First-principles data

2H-molybdenum(IV) telluride (P6$_3$/mmc), +1% uniaxial strain along [0001]
functional: r2SCAN+rVV10
volume: 26 Å³/atom
observed: unstrained MoTe2 (P63/mmc): volume 24.96 Å³/atom (diffraction)

dimagnesium silicate (Mg$_2$SiO$_4$) (Cmc2$_1$), at 5 GPa
functional: PBE0
volume: 8 Å³/atom
observed: Mg2SiO4 (Pnma) at ambient pressure: volume 10.37 Å³/atom (298 K, diffraction)

half-Heusler ZrRuTe
functional: r2SCAN
volume: 21 Å³/atom

Ca$_2$CuAuZn$_4$Sn$_2$ (Amm2)
functional: HSE06
volume: 21 Å³/atom

Ti$_8$PbGe$_3$ (Imm2), at 2.5 GPa
functional: PBEsol
volume: 16 Å³/atom

Zn$_3$S$_2$Se (R3m), +1.5% biaxial strain in the (0001) plane
functional: optPBE-vdW
volume: 22 Å³/atom

Ru2Rh4In5Ga (I4mm), +1% uniaxial strain along [110]
functional: HSE06
volume: 16 Å³/atom

ScHf3Zr2 (P-62m)
functional: r2SCAN-L
volume: 23 Å³/atom

CrCo4 (I4/m)
functional: r2SCAN
remark: doubtful
volume: 11 Å³/atom

Cs$_2$NaCdF$_6$ (Fm-3m), at 4 GPa
functional: PBEsol
volume: 16 Å³/atom

Al$_3$AsSb$_2$ (I-4m2), -1.2% biaxial strain in the (001) plane
functional: r2SCAN
volume: 27 Å³/atom

KVI3 (P63/mmc)
functional: B3LYP
remark: not the ground state
volume: 42 Å³/atom

ZrGe2CuN (P4/mmm)
functional: r2SCAN
volume: 16 Å³/atom

Sc$_4$BiSb$_3$Se$_4$ (I4mm)
functional: PBEsol
volume: 24 Å³/atom

Ni$_3$In$_2$Sb (P6/mmm)
functional: r2SCAN+SOC
volume: 17 Å³/atom

GaAuBi$_2$ (R3m), at 6 GPa
functional: PBEsol
volume: 28 Å³/atom

Be4Se3O (P-43m), -1% uniaxial strain along [110]
functional: PET-OMat-S (machine-learned potential)
volume: 14 Å³/atom

Zr2GaBi3 (P-4m2)
functional: r2SCAN
volume: 24 Å³/atom

Cs$_2$K$_2$BeSb$_2$ (R-3m)
functional: PET-MAD-S 1.6 (machine-learned potential)
volume: 46 Å³/atom

TiPSe (Immm)
functional: optPBE-vdW
volume: 17 Å³/atom

GaIn2Sb3 (P3m1)
functional: PBEsol
volume: 33 Å³/atom

Sb$_3$AlN$_3$P (P3m1)
functional: r2SCAN+SOC
volume: 21 Å³/atom

LaScGa$_2$ (Fm-3m)
functional: LDA
volume: 22 Å³/atom

Ca$_2$BrF$_3$ (Pn-3m)
functional: PBEsol
volume: 18 Å³/atom